Crystal; Symmetry; System; Method; Remark; Result; measured
GaInO3; R-3; (0001) surface, 9.4 Å film; r²SCAN; -; ionisation energy 6.44 eV; -
anhydrite (CaSO4); Cmcm; (100) surface, 10.5 Å film; r2SCAN+D3(BJ)-ATM; -; ionisation energy 7.76 eV; -
TaW; Cmmm; (100) surface, 11.1 Å film; PBEsol; -; work function 4.14 eV; -
Ru2Al3; -; thin film exposing the (001) face, about 14 Å thick, with Ge for the outermost Al; revPBE; -; electronic density of states near the Fermi level (within about 0.2 eV) 0.257 states/eV per atom; -
ScGaZnO4; R3m; (11-20) surface, 4.9 Å film; LDA; -; ionisation energy 5.94 eV; -
NbWS3Se; P3m1; As substituting for S (site 2 of 3), 1 in 12; PET-OMat-S (machine-learned potential); doubtful: it includes the strain energy of another functional's geometry; energy of substitution 1.59 eV; -
In6AlGaP2Sb6; Imm2; -; r²SCAN; -; mean Al–neighbor distance (4 nearest neighbors) 2.659 angstrom; -
CSi2; Imm2; (100) surface, 6.4 Å film; PBE; -; ionisation energy 5.18 eV; -
ScHO2; Cmc21; atomically thin sheet, 2 layers; vdW-DF-cx; doubtful; average electron effective mass 1.37 m_0; -
GeSi5; P3m1; (11-20) surface, 7.8 Å film, hydrogen-capped; PBE; -; surface energy referenced to the bulk and molecular H2 0.153 J/m²; -
Se5S; C2; neutral Se-on-S antisite, 36-atom cell, Se-rich; revPBE+D3(BJ); doubtful: it includes the strain energy of another functional's geometry; energy of formation 0.04 eV; -
LiAlS2; P3m1; Sn substituting for Al, 1 in 9; PBEsol; doubtful; "total spin moment m_s of the cell 0.500 Bohr magnetons; max. atomic spin moment m_s 0.089 Bohr magnetons"; -
Sn4S2TeSe; -; sheet; PBEsol; -; calculated band-gap energy 0.62 eV; -
Li2NbBiO6; R-3; titanium incorporated on the bismuth sublattice, 1 in 4; RPBE; -; "total spin moment m_s of the cell 1 Bohr magnetons; max. atomic spin moment m_s 0.148 Bohr magnetons"; -
AgCoGaO3; Pmn21; (100) surface, 8.0 Å film; PBE; -; "electronic density of states near the Fermi level (within about 0.2 eV) 0.313 states/eV per atom; spin polarization around the Fermi energy -80.98 %; max. atomic spin moment m_s 2.479 Bohr magnetons"; -
RbAsF6 (rubidium hexafluoroarsenate); R-3; (11-20) surface, 7.8 Å film; RPBE; doubtful: it includes the strain energy of another functional's geometry; surface energy per unit area 0.03 J/m²; -
InGa4As5; R3m; mercury incorporated on the gallium sublattice (site 1 of 4), 1 in 16; PBEsol; doubtful; "total spin moment m_s of the cell 0.293 Bohr magnetons; max. atomic spin moment m_s 0.023 Bohr magnetons"; -
Ag3AuHg4Te4I4; Pm; -; r2SCAN0; -; calculated band-gap energy 2.55 eV; -
rocksalt titanium mononitride; Fm-3m; (001) surface, 6.3 Å film; PBEsol; -; surface energy per unit area 1.49 J/m²; -
β-zirconium nitride chloride; -; -; r²SCAN; -; calculated direct gap E_g,dir 2.460 eV; smallest direct gap = 3.4 eV (at an unstated temperature, by optical absorption)
zinc-blende GaN; F-43m; (110) surface, 11.1 Å film; HSE06@PBE; -; electron affinity 3.85 eV; GaN (P63mc): electron affinity = 4.1 eV
SbVSe4; P-6m2; W substituting for V, under +2% of biaxial strain in the (0001) plane (on the ordered crystal's own axes), 1 in 4; rev-vdW-DF2; -; "electronic density of states near the Fermi level (within about 0.4 eV) 0.590 states/eV per atom; spin polarization around the Fermi energy -11.30 %; max. atomic spin moment m_s 0.670 Bohr magnetons"; -
MoWO6; P4mm; neutral Mo vacancy, 32-atom cell, from the pure elements; PBE; doubtful: it includes the strain energy of another functional's geometry; energy of formation 14.72 eV; -
face-centered cubic nickel; -; substitutional zinc, 1 in 27; PBEsol; -; energy of substitution -0.46 eV; -